Computed values

| crystal | space group | system | functional | remark | result | expt. |
|---|---|---|---|---|---|---|
| hexagonal PbHgLa | No. 186 | lattice parameters set to EuHgPb values | r²SCAN | - | mean density of states in a window of roughly ±0.2 eV centred on E_F 0.942 states/eV per atom | - |
| hexagonal SiO2 | No. 182 | - | BLYP | - | calculated energy gap 5.76 eV | SiO2 (phase not stated): band gap = 9.0 eV (300 K) |
| orthorhombic GaPtLaSi | No. 63 | - | GGA-PBEsol | - | bulk modulus K 111 GPa | - |
| tetragonal InTe | No. 140 | -2.4% (100) biaxial strain | GGA-PBEsol | - | elastic strain energy 7.027 meV/atom; average of the two in-plane principal stresses (tension taken as positive) -1.583 GPa | - |
| rhombohedral AlYLa2O6 | No. 148 | - | HSE06 | - | calculated energy gap 6.21 eV | - |
| tetragonal InAu2Ti | No. 123 | - | HSE06 | - | calculated energy gap 0.00 eV | - |
| Fe2PdMn6 | C2/m | -0.8% biaxial strain in the (001) plane | GGA-PBEsol | not the ground state; doubtful | lattice constant a 7.850 Å; b 3.463 Å; unit-cell parameter c 7.598 Å; volumetric mass density 9.291 g/cc; average nearest-neighbor distance 2.406 Å; shortest Mn–neighbor distance in the first coordination shell 2.377 Å | - |
| cubic WO3 | No. 221 | at 20 GPa | GLLB-SC | doubtful | average electron effective mass 0.34 mₑ | WO3 (P21/c) at ambient pressure: electron mass = 0.9 m_e (298 K, approximate value) |
| rhombohedral Sn2TiTe6 | No. 148 | R3 configuration, 67% heteroatomic pairs | rev-vdW-DF2 | doubtful: it relaxed to a cell whose proportions differ from the given one's by over 8% | heat of formation -0.29 eV/atom | - |
| orthorhombic Ru2VTi3Si4 | No. 38 | - | r²SCAN | - | net magnetic moment μ 0.11 Bohr magnetons per atom | - |
| orthorhombic BiIn3Ni2 | No. 42 | - | GGA-PBEsol | - | mean density of states in a window of roughly ±0.2 eV centred on E_F 0.494 states/eV per atom | - |
| rhombohedral Sb3AsS3 | No. 166 | +1.5% (0001) biaxial strain | LDA | - | mean density of states in a window of roughly ±0.4 eV centred on E_F 0.106 states/eV per atom | - |
| Ca2Au4Zn3Ga | P-4m2 | - | GGA-PBEsol | - | atomic volume 19.5 A^3/atom | - |
| monoclinic CrMo5 | No. 12 | +0.5% uniaxial deformation along [010] | MACE-MPA-0 (machine-learned potential) | - | atomic volume 15.1 A^3/atom | - |
| trigonal Ga2In4Se5S | No. 156 | at 8 GPa | vdW-DF | - | calculated direct gap E_g,dir 0.874 eV | - |
| Cr3C2 | Cmcm | +1.2% uniaxial strain along [010] | HSE06 | - | atomic volume 8.6 A^3/atom | unstrained Cr3C2 (Pnma): volume = 9.02 Å³/atom (diffraction) |
| tetragonal IrZr | No. 123 | - | PET-OMat-S (machine-learned potential) | - | elastic stiffness coefficient c44 45.44 GPa; ν_H 0.426; longitudinal sound velocity v_l (polycrystalline) 4.082 km/s; aggregate shear-wave velocity V_S 1.461 km/s; elastic-constant Debye temperature T_D 188.9 K | - |
| triclinic C10H24Cu2N4O8 | No. 2 | at 1 GPa | rVV10 | not the ground state; doubtful: the run may have ended in a false, metastable or unconverged electronic or spin state; without LO-TO splitting | highest phonon wavenumber at q = 0 (without LO–TO splitting) 3207 1/cm | - |
| orthorhombic PtGe3Ni2Si3 | No. 38 | at 4 GPa | GGA-PBEsol | doubtful | mean density of states in a window of roughly ±0.2 eV centred on E_F 0.379 states/eV per atom | - |
| AlGaN2 | P3m1 | P3m1 order with 38% unlike pairs | r2SCAN+D3(BJ) | doubtful: it includes the strain energy of another functional's geometry | energy relative to the P3m1 ordering with 25% unlike pairs 0.219 meV/atom | - |
| tetragonal ZrSc2As3 | No. 139 | - | SCAN+rVV10 | - | heat of formation -1.46 eV/atom | - |
| cubic Ir4N | No. 221 | - | r²SCAN | doubtful: two programs disagree under PBEsol | bulk modulus K 325 GPa | - |
| tetragonal Ga4Ca5Ge | No. 123 | lattice parameters set to Ca5Ga4Sn values | r2SCAN+rVV10 | - | mean density of states in a window of roughly ±0.2 eV centred on E_F 0.419 states/eV per atom | - |
| tetragonal CuSc2Mg2 | No. 139 | - | PET-OMat-S (machine-learned potential) | - | elastic stiffness coefficient c44 46.82 GPa; ν_H 0.250; longitudinal sound velocity v_l (polycrystalline) 5.361 km/s; aggregate shear-wave velocity V_S 3.094 km/s; elastic-constant Debye temperature T_D 371.3 K | - |
| orthorhombic Ta2TiHfSi4 | No. 47 | lattice parameters set to HfTiV2Si4 values | r²SCAN | - | average nearest-neighbor distance 2.562 Å; mean distance d_avg of the 12 nearest atoms from the Ta site 2.741 Å | - |
| triclinic PdS2I6 | No. 2 | - | rev-vdW-DF2 | - | volumetric mass density 4.950 g/cc; average nearest-neighbor distance 2.481 Å; lattice constant a 4.717 Å; b 7.345 Å; unit-cell parameter c 9.694 Å; average distance from the I site to its first coordination shell 2.551 Å | - |
| NiAs-type NbS | P63/mmc | +3% uniaxial strain along [1-100] | LAK | - | mean density of states in a window of roughly ±0.2 eV centred on E_F 0.638 states/eV per atom; average Fermi velocity 5.561 10⁵ m/s | - |
| orthorhombic Sc5AsSe4 | No. 71 | - | r²SCAN | - | atomic volume 20.4 A^3/atom | - |
| orthorhombic ScLiTe2 | No. 58 | - | PET-MAD-S 1.6 (machine-learned potential) | - | energy per atom referenced to the P-3m1 atomic arrangement 40.68 meV/atom | - |
| C7H3F2N | P21/m | at 1.5 GPa | HSE06+D3 | - | lattice constant a 3.606 Å; b 7.349 Å; unit-cell parameter c 10.36 Å; volumetric mass density 1.685 g/cc; average nearest-neighbor distance 1.196 Å; shortest H–neighbor distance in the first coordination shell 1.078 Å | - |
| tetragonal PbGeS2 | No. 123 | - | GGA-PBEsol | - | atomic volume 22.7 A^3/atom | - |
| tetragonal CuSrGe3 | No. 107 | lattice parameters set to SrPdGe3 values | GGA-PBEsol | - | mean density of states in a window of roughly ±0.2 eV centred on E_F 0.244 states/eV per atom | - |